{"compound": "PdSiS3", "space_group": "C2/m, No. 12", "system": "Fe on the Pd site (Fe_Pd), sublattice concentration 1/6", "method": "r2SCAN+rVV10", "total spin magnetic moment of the cell [μB]": 4, "highest spin magnetic moment among all atomic sites [μB]": 3.453}
{"compound": "GaAuCr4C2", "space_group": "P-6m2, No. 187", "method": "r²SCAN", "V/N [Å³ per atom]": 11.3}
{"compound": "TaHfCN", "space_group": "R-3m, No. 166", "system": "(11-20) facet, film 7.9 angstroms in thickness", "method": "vdW-DF2", "average DOS within approximately ±0.2 eV of the Fermi level [states/eV per atom]": 0.553}
{"compound": "ordered Ge0.5Si0.5O2", "space_group": "P-421m, No. 113", "system": "(001) facet, film 5.6 angstroms in thickness", "method": "HSE06@PBE", "calculated smallest valence-to-conduction band gap at the same k-point [eV]": 5.200}
{"compound": "Rh3Ta4", "space_group": "P6/mmm, No. 191", "system": "neutral N interstitial (N_i), in the tantalum-rich limit, using a cell of 28 atoms", "method": "MACE-MPA-0 (machine-learned potential)", "formation energy E_f [eV]": -1.02}
{"compound": "VNiO4", "space_group": "C2/c, No. 15", "method": "GGA-PBEsol", "remark": "without LO-TO splitting", "maximum zone-center phonon frequency (no LO-TO splitting) [cm-1]": 902}
{"compound": "B2 AgSc", "system": "(110) facet, film 9.6 angstroms in thickness", "method": "LDA", "work function φ [eV]": 3.26}
{"compound": "CdMgSSe", "space_group": "Pmn21, No. 31", "system": "(100) facet, film 4.2 angstroms in thickness", "method": "r2SCAN+rVV10", "remark": "doubtful: it includes the strain energy of another functional's geometry", "surface energy per unit area [J m⁻²]": 0.49}
{"compound": "orthorhombic platinum silicide", "space_group": "Pnma, No. 62", "system": "Li on the Pt site (Li_Pt), sublattice concentration 1/16", "method": "SOGGA", "average DOS within approximately ±0.4 eV of the Fermi level [states/eV per atom]": 0.256}
{"compound": "magnesium cyanamide", "space_group": "P63/mmc, No. 194", "system": "Au on the Mg site (Au_Mg), sublattice concentration 1/18", "method": "r²SCAN", "total spin magnetic moment of the cell [μB]": 1, "highest spin magnetic moment among all atomic sites [μB]": 0.425}
{"compound": "CoHfSi", "space_group": "Pnma, No. 62", "system": "Al on the Co site (Al_Co), sublattice concentration 1/8", "method": "r²SCAN", "a [Å]": 6.388, "unit-cell edge length b [Å]": 3.799, "c [Å]": 7.142, "average distance from the impurity site to the 4 nearest atoms [Å]": 2.483, "ΔV_atom/V_atom [%]": 1.597}
{"compound": "TlKCl4", "space_group": "I41/a, No. 88", "method": "r²SCAN", "V/N [Å³ per atom]": 30.6, "lab value": "volume = 30.33 Å³/atom (diffraction)"}
{"compound": "Al2Pd3Y", "space_group": "P63/mmc, No. 194", "method": "HSE06", "average DOS within approximately ±0.4 eV of the Fermi level [states/eV per atom]": 0.363}
{"compound": "AlGa6AsSb6", "space_group": "Imm2, No. 44", "method": "r²SCAN", "a [Å]": 4.297, "unit-cell edge length b [Å]": 30.03, "c [Å]": 6.064}
{"compound": "Zn2Cd2S3Te", "space_group": "Pm, No. 6", "system": "neutral antisite Zn on the Cd sublattice (Zn_Cd) (next to 3 S and 1 Te), 32-atom host supercell, chemical potentials taken from the elemental phases", "method": "GGA-PBEsol", "formation energy E_f [eV]": -0.30}
{"compound": "chalcopyrite silver indium telluride", "system": "Mo on the Ag site (Mo_Ag), 25% Mo doping", "method": "LDA", "remark": "doubtful", "total spin magnetic moment of the cell [μB]": 0.171, "highest spin magnetic moment among all atomic sites [μB]": 0.101}